First-principles data

At the PET-MAD-S 1.6 (machine-learned potential) level, C14 Ge1 Pb1 (Imm2) shows a formation energy from the elements of 1.20 eV/atom.
Experiment gives unstrained In1 P1 S4 (I-4) a refractive index of 2.4253 (at 508.6 nm, in the basal plane). According to DFT (PBE), In1 P1 S4 (I-4) (under biaxial strain of +2% in the (001) plane) has a frequency of the lowest Γ-point optical mode (negative values denote imaginary frequencies) of 74.98 cm-1, an average ε_∞ of 5.267, a long-wavelength index of refraction (isotropic average) of 2.295 and a refractive index difference n_e − n_o of 0.058.
According to DFT (PBEsol), an ultrathin sheet of carbon (+1% in-plane uniaxial strain perpendicular to the shortest lattice vector) has an E_strained − E_unstrained of 2.719 meV atom⁻¹ and an in-plane uniaxial stress (+ tensile, − compressive) of 3.369 N/m.
According to PET-OMat-S+D3(BJ) (machine-learned potential), wurtzite indium(III) arsenide (P63mc) (under biaxial strain of -3% in the (0001) plane) has an E_strained − E_unstrained of 18.93 meV atom⁻¹ and a mean in-plane stress (negative in compression) of -3.697 GPa.
According to DFT (PBE), an ultrathin sheet of Nb1 S4 W1 (+1.6% in-plane biaxial strain) has an electronic density of states near the Fermi level (within about 0.2 eV) of 0.425 states/eV per atom, an E_strained − E_unstrained of 6.652 meV atom⁻¹ and a mean normal membrane stress (tension positive) of 2.349 N/m.
According to DFT (PBE), Pb2MgMoO6 (C2/m) has a formation energy from the elements of -1.78 eV/atom.
At the rVV10 level, W3MoSe8 (Imm2) (-3% uniaxial strain along [001]) shows a unit-cell parameter a of 3.377 Å, a b lattice parameter of 26.48 Å, a c-axis length of 5.634 Å, a mass density of 8.432 g/cc, an average nearest-neighbor distance ⟨d_NN⟩ of 2.549 Å and a shortest center-to-vertex distance in the W coordination polyhedron of 2.545 Å.
Measurements on AlN (P63mc) find a band gap of 5.9 eV. At the DFT (PBEsol) level, wurtzite AlN (P63mc) shows a theoretical band gap E_g of 3.98 eV.
According to DFT (PBE), Mg2 N4 Si1 Sn1 (C2) (pressurized to 8 GPa) has an average volume per atom of 11.8 A^3/atom.
At the DFT (PBEsol) level, Ca1 Co2 O5 Sr1 (Pmmm) (under biaxial strain of -1.6% in the (001) plane) shows an average volume per atom of 11.3 A^3/atom.
According to DFT (PBE), C1 Na6 Te1 (P-6m2) has a formation energy from the elements of 0.18 eV/atom.
At the MACE-MPA-0 (machine-learned potential) level, O4 Zn3 (Fd-3m) (under biaxial strain of +1.2% in the (111) plane) shows an average volume per atom of 11.2 A^3/atom.
At the DFT (PBE) level, Mg2 O3 Zn1 (C2/m) (under biaxial strain of +0.75% in the (001) plane) shows an average volume per atom of 9.9 A^3/atom.
According to r2SCAN meta-GGA, VFeSb (F-43m) has a G_H of 69.01 GPa, an isotropic Young's modulus in the Voigt–Reuss–Hill (VRH) scheme of 183.1 GPa, an elastic modulus C11 of 314.4 GPa, an elastic modulus C12 of 106.4 GPa and an elastic modulus C44 of 52.14 GPa.
According to vdW-DF2, Hf1 Nb1 O6 Pb2 (P4/mmm) (under biaxial strain of +2.4% in the (110) plane) has a theoretical band gap E_g of 0.00 eV.
Experimentally, unstrained Cu2FeSnS4 (I-42m) has a volume of 19.91 Å³/atom (diffraction). According to PET-OMat-S (machine-learned potential), copper iron tin sulfide (I-42m) (uniaxial strain ε = +3% along [110]) has an average volume per atom of 20.2 A^3/atom.